Simulation summary

SOGGA predicts that Rb₂CaMgAs₂ [#115] (remark: doubtful) has a static dielectric constant of 11.9. LDA (VWN)+SOC gives SrAl2C2 [P-3m1] a theoretical band gap of 0.35 eV. PBEsol0 gives PbMn2I6 [C2/m] a magnetic moment of 1.11 μB/atom. DFT (r2SCAN) gives Ca₃ZnAl₃Ga₂ [#189] a resistivity from phonons at 300 K (in the basal plane) of 51.58 μΩ cm, a resistivity from phonons at 300 K (along c) of 25.82 μΩ cm, an electron-phonon coupling constant λ of 0.362 and an electrons' mean free path at 300 K of 6.823 nm. HISS gives MgCu₂SiSe₄ [#121] a volume of 22.0 Å³/atom. Experiment gives MgCu2SiSe4 (Pmn21) a volume of 21.98 Å³/atom (293 K, diffraction). TPSS predicts that Ti₃NbPt₂ [#123] has a density of states within about 0.4 eV of the Fermi level of 1.181 states/eV per atom. r2SCAN+rVV10 predicts that pyrite-type CoPS has a volume of 13.0 Å³/atom. DFT (r2SCAN) gives Ba₂HfZrO₆ [#225] (under biaxial strain of -1% in the (001) plane) an energy relative to the unstrained cell of 3.806 meV/atom and a mean in-plane stress, positive in tension of -3.967 GPa. evGW0@r2SCAN gives BaCaAg2AsP [C2/m] a theoretical band gap of 0.29 eV. rMS-RPBEl gives Ta₂WRu [#225] a volume of 16.1 Å³/atom. DFT (r2SCAN) gives Li3ScAs2 [P-3m1] a bulk modulus of 61 GPa. SevenNet-0 (machine-learned potential) predicts that KLiS [#187] has a formation energy of -1.18 eV/atom.